First-principles data

DFT-PBEsol run on Bi6O8S (R-3, no. 148), at 7.5 GPa finished: volume = 15.5 A^3/atom
DFT-PBEsol run on Hf3TiO8 (R-3m, no. 166), at 12 GPa finished: volume = 9.8 A^3/atom
vdW-DF-C09 run on Co2O3 (Ia-3) finished: volume = 8.7 A^3/atom
DFT (LDA) run on tetragonal BaTiO3 (P4mm), -1.2% uniaxial strain along [110] finished: volume = 12.3 A^3/atom; vs expt.: unstrained BaTiO3 (P4mm): volume 12.86 Å³/atom (diffraction)
DFT (r2SCAN) run on BaSrZrTiO6 (F-43m, no. 216), +4.5% uniaxial strain along [001] finished: volume = 13.8 A^3/atom
optPBE-vdW run on Sb8Te3 (R-3m, no. 166) finished: volume = 33.4 A^3/atom
r²SCAN+rVV10+SOC run on C4H10F4PbS2 (P21/c, no. 14) finished: volume = 10.5 A^3/atom
DFT (LDA) run on NbS (P63/mmc), started as wurtzite finished: volume = 18.1 A^3/atom; vs expt.: NbS (P-6m2): volume 15.55 Å³/atom (diffraction)
SevenNet-l3i5 (machine-learned potential) run on MoNi5 (P-62m), at 10 GPa finished: volume = 11.0 A^3/atom
SCAN+rVV10 run on GaBN2 (P-4m2, no. 115), -1% uniaxial strain along [110] finished: volume = 8.3 A^3/atom
HISS run on MoP2 (Cmc21, no. 36), at 6 GPa finished: volume = 13.9 A^3/atom
DFT (r2SCAN) run on In2NSb (R3m, no. 160) finished: volume = 24.1 A^3/atom
DFT-PBEsol run on RbTlZn2Sb2 (P-3m1) finished: volume = 30.3 A^3/atom
WC run on BaLuTe2F (P4/mmm, no. 123) finished: volume = 29.8 A^3/atom
DFT-PBEsol run on CuAl3As2Se2 (P-4m2, no. 115) finished: volume = 22.1 A^3/atom
DFT (r2SCAN) run on delafossite CuFeO2 finished: volume = 11.3 A^3/atom; vs expt.: volume 11.41 Å³/atom (diffraction)